First-principles data

crystal	space group	method	bulk modulus [GPa]	experiment
triclinic Na$_2$LiP$_3$O$_9$·4H$_2$O	P$\bar{1}$, no. 2	r2SCAN+rVV10	34	-
orthorhombic Hf$_3$Ni$_2$Si$_3$	Cmcm, no. 63	r²SCAN	180	-
Ag3SiTe4	I-42m	r2SCAN+rVV10	50	-
Mg2VO3	Immm	r2SCAN+U+rVV10	177	-
cubic Li$_4$ScF$_7$	F$\bar{4}$3m, no. 216	r²SCAN	59	-
MnAs2O6	P-31m	r2SCAN+U	153	-
orthorhombic SnWO$_4$	Pnna, no. 52	r²SCAN	82	bulk modulus = 73.6 GPa (synchrotron powder XRD in a diamond-anvil cell)
monoclinic Mg$_2$BN$_2$Br	C2/c, no. 15	r²SCAN	75	-